Compound & Symmetry & Case & Method & Remark & Result & experiment \\
\hline
GeSSe & P3m1 & +1% uniaxial strain along [1-100] & PBE+D3(BJ) & - & length of lattice vector a 3.537 Å; lattice constant c 5.827 Å; ρ 4.863 g/cm^3; average distance from each atom to its closest neighbor 2.479 Å; minimum first-shell coordination distance d_min of Ge 2.451 Å; longest Ge bond length in the first coordination shell 2.546 Å & unstrained GeSSe (β): density = 3.6 g/cm³ (after shock compression) \\
chalcopyrite CdGeAs2 & I-42d & - & DFT-PBEsol & without LO-TO splitting & highest phonon wavenumber at q = 0 (without LO–TO splitting) 258 1/cm & highest zone-centre phonon = 273.7 cm⁻¹ (room-temperature micro-Raman) \\
Ca2TiNbO6 & No. 123 & - & DFT-PBE & - & atomic volume 12 Å^3/atom & - \\
MnSnS3 & No. 160 & - & rev-vdW-DF2 & - & net magnetic moment μ 0.6 μ_B/atom & - \\